First-principles data

NiAl2 (Fm-3m, No. 225) / PET-OMat-S (machine-learned potential) / volume 15.2 Å³ per atom
CuAl (Pm-3m, No. 221), (001)-plane biaxial strain: +0.8% / PET-OMat-S (machine-learned potential) / volume 13.2 Å³ per atom [experiment: unstrained CuAl (C2/m): volume = 14.03 Å³/atom (diffraction)]
Mg3W2N6 (I4/mmm, No. 139) / PBEsol / volume 12.0 Å³ per atom
Zr2WGe2Si4 (C222) / BEEF-vdW / volume 16.0 Å³ per atom
HgZn8 (I4/mmm, No. 139) / GAM / volume 16.9 Å³ per atom
Cs2SrCaBr6 (Fm-3m, No. 225) / r2SCAN / volume 39.7 Å³ per atom
ScAl2B6 (P6/mmm, No. 191) / HSE06 / volume 8.9 Å³ per atom
NaLaSn2O6 (R3, No. 146) / HSE12s (remark: doubtful) / volume 12.6 Å³ per atom
CsMgZn3As3 (Pmm2, No. 25) / r2SCANh / volume 24.1 Å³ per atom
ordered Cs0.4Li0.6At (C2/m, No. 12), (100)-plane biaxial strain: +3.6% / HSE06 / volume 44.7 Å³ per atom
Pt3Au2 (P-3m1, No. 164) / LDA / volume 15.5 Å³ per atom
Ga3Al2N4As (R3m) / r2SCAN / volume 13.6 Å³ per atom
Sr2TiNbO6 (I4/m, No. 87), uniaxial strain ε = +1% along [110] / PBEsol / volume 12.4 Å³ per atom
Pb2Hg4Se3S3 (P1, No. 1) / LDA / volume 26.9 Å³ per atom
Fr4Au4Se3S (Imm2), at 3 GPa / PBEsol / volume 31.2 Å³ per atom
TaIrSi (F-43m), -1.5% biaxial strain in the (001) plane / r2SCAN / volume 17.1 Å³ per atom [experiment: unstrained TaIrSi (Pnma): volume = 14.64 Å³/atom (diffraction)]
N (P6_3/mmc, No. 194), uniaxial strain ε = +1.5% along [11-20] / r2SCAN+rVV10 / volume 19.3 Å³ per atom
BaRuPb2O6 (R-3, No. 148) / HISS / volume 15.6 Å³ per atom
Zr3TaN4 (Pmm2, No. 25) / vdW-DF-C09 / volume 11.5 Å³ per atom
AuF3 (P6_322, No. 182) / PBEsol / volume 14.4 Å³ per atom
ordered TiSi0.5Ge0.5 (P2/m, No. 10) / OFR2 / volume 15.1 Å³ per atom
Ta10CoIr (C2/m, No. 12) / PBEsol (remark: doubtful: it relaxed to a cell whose proportions differ from the given one's by over 8%) / volume 16.6 Å³ per atom
MgCd2SSe2 (Immm, No. 71) / PBEsol / volume 20.9 Å³ per atom
CuNiGe3O8 (Cm) / HISS / volume 10.1 Å³ per atom